{"formula": "rhombohedral F6 Sc1 Tl1", "sg": "R3̄", "xc": "r²SCAN", "bulk modulus B [GPa]": 15}
{"formula": "tetragonal Br2 Mg5 N2 Te1", "sg": "I4/mmm", "xc": "r²SCAN+rVV10", "bulk modulus B [GPa]": 38}
{"formula": "monoclinic Mo1 Ni1", "sg": "P2₁/m", "xc": "r²SCAN", "bulk modulus B [GPa]": 258}
{"formula": "tetragonal Pt8 V1", "sg": "I4/mmm", "xc": "GGA-PBE", "bulk modulus B [GPa]": 250}
{"formula": "monoclinic K1 Na1 O2 Zn1", "sg": "C2/c", "xc": "r²SCAN", "bulk modulus B [GPa]": 62}
{"formula": "CuAuIn2Te4", "sg": "P-421m", "xc": "r²SCAN+rVV10", "bulk modulus B [GPa]": 35}
{"formula": "HgZr5Se4", "sg": "R3m", "xc": "r²SCAN", "bulk modulus B [GPa]": 117}
{"formula": "monoclinic Li1 N3", "sg": "C2/m", "xc": "r²SCAN+rVV10", "bulk modulus B [GPa]": 43, "lab value": "bulk modulus = 19.1 GPa (equation of state)"}
{"formula": "AlB2-type CrB2", "sg": "P6/mmm", "xc": "r²SCAN", "bulk modulus B [GPa]": 228, "lab value": "bulk modulus = 240.2 GPa (single crystal, 300 K, rectangular parallelepiped resonance)"}
{"formula": "rhombohedral Ag1 F6 Ga1 Tl2", "sg": "R3̄", "xc": "r²SCAN+rVV10", "bulk modulus B [GPa]": 60}
{"formula": "rhombohedral Cl1 Cu3 Se3 Te1", "sg": "R3m", "xc": "r²SCAN+rVV10", "bulk modulus B [GPa]": 54}
{"formula": "cubic C6 Co1 Cs2 N6 Na1", "sg": "Fm3̄m", "xc": "r²SCAN+rVV10", "bulk modulus B [GPa]": 28}
{"formula": "CsRbSe", "sg": "F-43m", "xc": "r²SCAN+rVV10", "bulk modulus B [GPa]": 15}
{"formula": "orthorhombic Be1 Mn1 Si1", "sg": "Imm2", "xc": "r²SCAN", "bulk modulus B [GPa]": 152}
{"formula": "NiBe8", "sg": "I4/mmm", "xc": "r²SCAN", "bulk modulus B [GPa]": 139}
{"formula": "hexagonal As1 Li1 Sr1", "sg": "P6₃/mmc", "xc": "r²SCAN", "bulk modulus B [GPa]": 43}